Calculated properties

Formula, Symmetry, Case, Theory, Remark, Result, lab value
beta′-Mg9Si5, -, "Pb_Si (site 3 of 3), 1 in 10", HSE06, doubtful: it includes the strain energy of another functional's geometry, substitution energy E_sub 0.2 eV, -
CuGeAsS (11-20), R3m, 7.6 Å film, HSE06, -, conduction band minimum below the vacuum level 4.5 eV, -
chalcopyrite magnesium silicon diphosphide, I-42d, "Pd_Si, 1 in 16", r2SCAN+rVV10, -, total spin moment m_s of the cell 2 μ_B; largest atomic spin magnetic moment 0.373 μ_B, -
Ba2CaWO6 (barium calcium tungsten oxide), C2/m, "(010) facet, 5.9 Å film", SG4, doubtful: it includes the strain energy of another functional's geometry, specific surface energy 0.9 J/m2, -
Ti2Ni2AlBi, I-42d, -, PBEsol, without LO-TO splitting, highest-frequency Γ mode without LO–TO splitting 352 cm^-1, -
TaNbN, P-3m1, "neutral Nb interstitial, 24-atom cell, from the pure elements", PBEsol, -, defect formation enthalpy ΔH_f 9.0 eV, -
BaPtTeO6 (11-20), P312, 10.5 Å film, r2SCAN+rVV10, "doubtful: the cells may differ in a second way, such as a distortion that only some of them made, so their differences needn't come from the stated change", E_vac − E_VBM 5.7 eV, -
Pb2SeTe, R3m, -, LDA, -, theoretical lowest direct bandgap 0.763 eV, "PbSe0.5Te0.5 (alloy, Fm-3m): band gap 0.3 eV (300 K, optical gap)"
Sr2Cu3ZnSn4, P-4m2, "neutral Zn-on-Sn antisite (site 3 of 3), 30-atom cell", HSE06, -, D(E) averaged from about 0.4 eV below to about 0.4 eV above E_F 0.321 states/eV per atom, -
Hf2ZrN4, Cmcm, "neutral V_N (next to 3 Hf and 2 Zr), 42-atom cell, from the pure elements", MACE-MPA-0+D3(BJ) (machine-learned potential), -, defect formation enthalpy ΔH_f 2.3 eV, -
NbCuTe2 (001), P2_1/m, 20.6 Å film, HISS, -, vacuum work function 4.4 eV, -
Pt3Ag5, R-3m, "Cd_Ag (site 1 of 3), 1 in 20", r2SCAN+D3(BJ), -, substitution energy E_sub -0.6 eV, -
Ag6Al, -, "(101) film, about 9 Å thick ({771} on the underlying cubic axes)", PBEsol, -, vacuum work function 4.3 eV, -
Cu2SiO3 (110), Cmc2_1, 4.7 Å film, sX-LDA, -, theoretical bandgap energy 3.0 eV, -
FeB2O4, C2/c, -, PBEsol+DMFT, not the ground state, largest screened d-shell local moment in the paramagnetic phase 3.858 μ_B; max. d-shell μ_inst 3.878 μ_B, -
Mg3ZnIn, C2/m, -, PBEsol, doubtful, D(E) averaged from about 0.2 eV below to about 0.2 eV above E_F 0.344 states/eV per atom, -